## InCe2Ge2 (P4/mbm, tetragonal)
DFT (PBEsol) results
a: 7.328 angstrom
c: 4.331 angstrom
experimental value: a = 7.563, c = 4.381 Å (diffraction)

## Rh8V (I4/mmm, tetragonal)
WC results
computed bandgap: 0.0 eV

## La3AgAl3Ge2 (P-62m), (10-10) surface, 12.6 Å film
DFT (PBEsol) results
vacuum work function: 2.5 eV

## GaZnAg6 (P4/mmm, tetragonal), neutral H at an interstitial site, 32-atom supercell, elemental reference states
HSE06 hybrid DFT results
remark: doubtful: it includes the strain energy of another functional's geometry
energy of formation: 0.9 eV